First-principles data

Formula & Space group & Functional & Remark & Result & measured \\
\hline
monoclinic Cu(IO$_{3}$)$_{2}$ & P2$_{1}$/m & r²SCAN+rVV10 & the magnetic order is undecided & largest atomic moment 0.69 μB; magnetisation 0.09 T; lead of parallel spins over the best other order 0.0 meV per magnetic atom & - \\
Mn2FeGa3 & C2/m & r2SCAN meta-GGA & - & energy of formation -0.19 eV/atom & - \\
orthorhombic Sr$_{2}$SnS$_{5}$ & P2$_{1}$2$_{1}$2 & HSE06 hybrid DFT & - & volume 23.8 Å³/atom & - \\
monoclinic BaSn$_{3}$S$_{4}$ (111) surface & Pm & r2SCAN meta-GGA & - & surface energy 0.31 J/m2 & - \\
Sm2Ru5Ga9 & I4/mmm & r2SCAN meta-GGA & - & energy of formation -0.56 eV/atom & - \\
Na3FeO3 & P21/c & HSE06 hybrid DFT & - & theoretical least direct gap 3.85 eV & - \\
CuMnO2 & C2/m & HSE06 hybrid DFT & - & bulk modulus in HSE06 120 GPa; shear modulus in HSE06 46 GPa; Young's modulus in HSE06 122 GPa & bulk modulus = 116 GPa (monoclinic distorted delafossite, powder, synchrotron XRD in diamond anvil cell) \\
cubic ScAlO$_{3}$ & Pm$\bar{3}$m & HSE06 hybrid DFT & - & net moment 0.00 μB/atom & - \\
Ti$_{2}$AlN MAX phase & - & the RPA on the bulk modulus (on r²SCAN's orbitals) & - & bulk modulus by the RPA 159.8 GPa & bulk modulus = 169 GPa (MAX phase) \\
VCr2C2 & Cmcm & r2SCAN meta-GGA & - & energy of formation -0.17 eV/atom & - \\
monoclinic NdFeGe$_{2}$O$_{7}$ & P2$_{1}$/c & r²SCAN+U & 4f levels left out & theoretical least direct gap 2.95 eV & - \\
orthorhombic YFe$_{2}$Ga & Pmma & r2SCAN meta-GGA & - & largest atomic moment 2.52 μB; magnetisation 0.73 T; size of the spin polarisation at Fermi level 13 %; lead of parallel spins over the best other order 4 meV per magnetic atom & - \\